First-principles data

Calculations on VAgBeO4 [#82] with PET-OMat-S (machine-learned potential) yield a bulk modulus of 67 GPa.

Calculations on Co4ZrHf [#216] with PBEsol yield a bulk modulus of 214 GPa.

With r²SCAN, we obtain for La2PdZnO6 [R-3] a bulk modulus of 168 GPa.

Experimentally, Ca2SiO4 (P21/c) has a bulk modulus of 103 GPa (powder). With HSE06, we obtain for C2S [#70] a bulk modulus of 105 GPa.

With HISS, we obtain for Co2AlSi [Fm-3m] a bulk modulus of 212 GPa.

With PET-OMat-S+D3(BJ) (machine-learned potential), we obtain for Li3SbSeS3 [#8] a bulk modulus of 34 GPa.

With PBEsol, we obtain for RbScIn2Cl6 [R3] a bulk modulus of 15 GPa.

With PBEsol, we obtain for Zn2HgBeMg2Te6 [#5] a bulk modulus of 45 GPa.

With PET-MAD-S 1.6 (machine-learned potential), we obtain for Al2GaInP2Sb2 [#3] a bulk modulus of 60 GPa.

With HISS, we obtain for HgNa2SiTe4 [#121] a bulk modulus of 27 GPa.

With PBEsol, we obtain for FrCu3S2 [P-3m1] a bulk modulus of 19 GPa.

Calculations on AlAgScLi [#216] with PBEsol yield a bulk modulus of 82 GPa.

Calculations on Fe2PbS4 [#87] with PBEsol yield a bulk modulus of 33 GPa.

With PBEsol, we obtain for SnMnZn [#129] (remark: not the ground state) a bulk modulus of 97 GPa.

Calculations on NiPd5 [#123] with SevenNet-0 (machine-learned potential) yield a bulk modulus of 168 GPa.

With MACE-MPA-0 (machine-learned potential), we obtain for ZnPd2Ti [#139] a bulk modulus of 140 GPa.

With PBEsol, we obtain for Ag3In [P-6m2] a bulk modulus of 95 GPa.

Calculations on Cd2Be2STe3 [#115] with MACE-MPA-0 (machine-learned potential) yield a bulk modulus of 50 GPa.

With PBEsol, we obtain for CoNi6Sb [#187] a bulk modulus of 209 GPa.

With HSE06, we obtain for BaLa2Zn2 [Cmmm] a bulk modulus of 18 GPa.

In experiments on CuInSe2 (chalcopyrite, I-42d), the bulk modulus is 62 GPa. Calculations on CuInSe2 [#166] with PET-MAD-S 1.6 (machine-learned potential) yield a bulk modulus of 52 GPa.

With PBEsol, we obtain for Al2CuNi [#160] a bulk modulus of 126 GPa.

With PBEsol, we obtain for Au2ThCs2Se4 [#12] a bulk modulus of 21 GPa.

Calculations on SiGeS2Se2 [#4] with HSE06+D3(BJ) yield a bulk modulus of 19 GPa.

With PET-MAD-S 1.6 (machine-learned potential), we obtain for Cu2InAlSe3S [P1] a bulk modulus of 64 GPa.

Calculations on Ba2SiSe5 [#8] with SevenNet-l3i5 (machine-learned potential) yield a bulk modulus of 23 GPa.

With PBEsol, we obtain for HfTiMnIr [P4mm] a bulk modulus of 215 GPa.

Calculations on AlIn6Sb7 [#160] with PET-OMat-S (machine-learned potential) yield a bulk modulus of 41 GPa.

Calculations on PtHfZr [#129] with PBEsol yield a bulk modulus of 157 GPa.

Calculations on Ba4Mg2BiAsSb2 [Pm] with PET-MAD-S 1.6 (machine-learned potential) yield a bulk modulus of 26 GPa.

With MACE-MPA-0 (machine-learned potential), we obtain for Cd3Zn2S3Se2 [#160] a bulk modulus of 49 GPa.

With PET-OMat-S (machine-learned potential), we obtain for MnAu5 [Cmmm] a bulk modulus of 128 GPa.